DFT results

When WPt5 [P4/mmm] (at 8 GPa) is calculated with OFR2, the mean atomic volume is 14.8 Å³/atom. We ran HSE06+D3(BJ) on rhombohedral IrAg₂Br₆ [R-3, #148] and found that its mean atomic volume is 24.9 Å³/atom. We ran DFT (PBEsol) on monoclinic Sn₃Co₇ [C2/m, #12] and found that its mean atomic volume is 12.9 Å³/atom. When cubic AlFe₇ [Fm-3m, #225] is calculated with DFT (r2SCAN) (remark: doubtful), the mean atomic volume is 12.1 Å³/atom. We ran DFT-LDA on orthorhombic Zn₄SnS₃Se₂ [Imm2, #44] and found that its mean atomic volume is 22.1 Å³/atom. We ran hybrid DFT (HSE06) on trigonal Ta₄Au₃Co [P-3m1, #164] and found that its mean atomic volume is 19.0 Å³/atom. When cubic FeBe₄Ge [F-43m, #216] is calculated with PET-OMat-S (machine-learned potential), the mean atomic volume is 9.0 Å³/atom. When vacancy-ordered double perovskite TiCs₂I₆ is calculated with optB88-vdW, the mean atomic volume is 42.4 Å³/atom. We ran DFT (PBEsol) on rhombohedral Ga₄B₃Sb₇ [R3, #146] and found that its mean atomic volume is 23.4 Å³/atom. When Au3AgSn3 [Cm] is calculated with DFT (PBEsol), the mean atomic volume is 21.6 Å³/atom. When monoclinic Sn₄Pd₂Ni [Cm, #8] is calculated with DFT (r2SCAN), the mean atomic volume is 19.7 Å³/atom. When trigonal AgCu₄Ir [P3m1, #156] is calculated with BEEF-vdW, the mean atomic volume is 13.9 Å³/atom. We ran MACE-MPA-0 (machine-learned potential) on tetragonal ZnFe₂RuC [P4/mmm, #123] and found that its mean atomic volume is 11.7 Å³/atom. When Mg2Pd6B [Fm-3m] (-1.5% uniaxial strain along [110]) is calculated with MS-PBEl, the mean atomic volume is 14.4 Å³/atom. When C30H36Br2N2O4 [P-1] (at 1.5 GPa) is calculated with r2SCAN+D3(BJ), the mean atomic volume is 8.3 Å³/atom. Measurements on C30H36Br2N2O4 (P-1) at ambient pressure find a volume of 9.52 Å³/atom (153 K, diffraction). We ran MACE-MPA-0 (machine-learned potential) on tetragonal Ni₃Pt₂CoSi₆ [P4mm, #99] and found that its mean atomic volume is 12.7 Å³/atom. We ran r2SCAN-L on metacinnabar (HgS) (-1.2% uniaxial strain along [111]) and found that its mean atomic volume is 26.6 Å³/atom. As measured, unstrained HgS (F-43m) has a volume of 25.05 Å³/atom (diffraction). We ran PET-OMat-S (machine-learned potential) on tetragonal MoPbO₄ [I4₁/a, #88] (at 16 GPa) and found that its mean atomic volume is 13.1 Å³/atom. When MoPbO4 (I41/a) at ambient pressure is measured, the volume is 14.90 Å³/atom (diffraction). When cubic RuNb₃ [Pm-3n, #223] (-1% uniaxial strain along [111]) is calculated with r2SCAN+rVV10, the mean atomic volume is 16.8 Å³/atom. We ran rigid-ion Morse (force field) on CaIrO3-type MgSiO₃ (+1.2% uniaxial strain along [100]) and found that its mean atomic volume is 8.7 Å³/atom. In experiments on unstrained MgSiO3 (Pbca), the volume is 10.41 Å³/atom (diffraction). When orthorhombic Ta₃O₈ [Pmma, #51] (+1.5% uniaxial strain along [010]) is calculated with HSEsol, the mean atomic volume is 13.3 Å³/atom. Experimentally, unstrained Ta3O8 (Pmma) has a volume of 13.02 Å³/atom (diffraction). When NbV2Si [Ama2] is calculated with DFT (PBEsol), the mean atomic volume is 13.8 Å³/atom. We ran GFN1-xTB (tight binding) on monoclinic Ge [C2/m, #12] and found that its mean atomic volume is 25.2 Å³/atom. Experimentally, Ge (Fd-3m) has a volume of 22.63 Å³/atom (diffraction). When hexagonal Sn₄C₂TeSe [P-6m2, #187] is calculated with PET-OMAD-S (machine-learned potential), the mean atomic volume is 19.8 Å³/atom. When Sc3Ni2Hg [P4/mmm] is calculated with PET-OMat-S (machine-learned potential), the mean atomic volume is 17.9 Å³/atom. We ran PET-OMAD-S (machine-learned potential) on tetragonal InAl₃Zn₄Rh₄Ir₄ [P-42m, #111] and found that its mean atomic volume is 13.6 Å³/atom. When orthorhombic Ru₅Si₃ [Cmmm, #65] is calculated with PET-OMat-S (machine-learned potential), the mean atomic volume is 13.2 Å³/atom. When tetragonal Pd₈Mo [I4/mmm, #139] (-0.75% biaxial strain in the (001) plane) is calculated with MEAM (force field), the mean atomic volume is 14.7 Å³/atom. When cubic BiTiSrNaO₆ [F-43m, #216] is calculated with MACE-MPA-0 (machine-learned potential), the mean atomic volume is 13.4 Å³/atom. We ran DFT (PBEsol) on monoclinic Zn₄TeSSe₂ [Cm, #8] (+1.2% uniaxial strain along [010]) and found that its mean atomic volume is 22.9 Å³/atom. We ran WC on tetragonal Lu₂Ca₂O₅ [P4/mmm, #123] and found that its mean atomic volume is 15.0 Å³/atom. We ran PET-OMAD-S (machine-learned potential) on hexagonal Bi₂O₃ [P6₃mc, #186] and found that its mean atomic volume is 14.9 Å³/atom. Experiment gives Bi2O3 (P-421c) a volume of 16.91 Å³/atom (diffraction).